{"compound": "Ag2HfTe3", "space_group": "P2_1/m, no. 11", "method": "r2SCAN+rVV10", "theoretical band gap [eV]": 0.38}
{"compound": "Cs2SnGeBr6", "space_group": "Fm-3m, no. 225", "method": "HSE06", "theoretical band gap [eV]": 0.78, "experimental value": "Cs2SnGeBr6 (alloy, Pm-3m): band gap 1.9 eV (diffuse reflectance)"}
{"compound": "NiIr2F8", "space_group": "C2/m, no. 12", "method": "HSE06", "theoretical band gap [eV]": 1.59}
{"compound": "Rb3LiV2F9", "space_group": "C2/m, no. 12", "method": "r2SCAN+U", "theoretical band gap [eV]": 0.00}
{"compound": "Ca3CuNi2(PO4)4", "space_group": "C2/c, no. 15", "method": "HSE06", "theoretical band gap [eV]": 4.03}
{"compound": "K2YbCdAs2", "space_group": "P-4m2, no. 115", "method": "HSE06", "theoretical band gap [eV]": 1.06}
{"compound": "Sr2NbO3N", "space_group": "Cmcm, no. 63", "method": "HSE06", "theoretical band gap [eV]": 1.52}
{"compound": "WF5 (tungsten pentafluoride)", "space_group": "C2/c, no. 15", "method": "r2SCAN+U+rVV10", "theoretical band gap [eV]": 1.74}
{"compound": "ZnZr4N3", "space_group": "P6_3/mmc, no. 194", "method": "HSE06", "theoretical band gap [eV]": 0.00}
{"compound": "BaPd6O12", "space_group": "C2/m, no. 12", "method": "r2SCAN", "theoretical band gap [eV]": 0.00}
{"compound": "PdF2", "space_group": "P21/c", "method": "r2SCAN+rVV10", "theoretical band gap [eV]": 0.88}
{"compound": "Ca3Sb4", "space_group": "Fdd2, no. 43", "method": "r2SCAN+rVV10", "theoretical band gap [eV]": 0.00}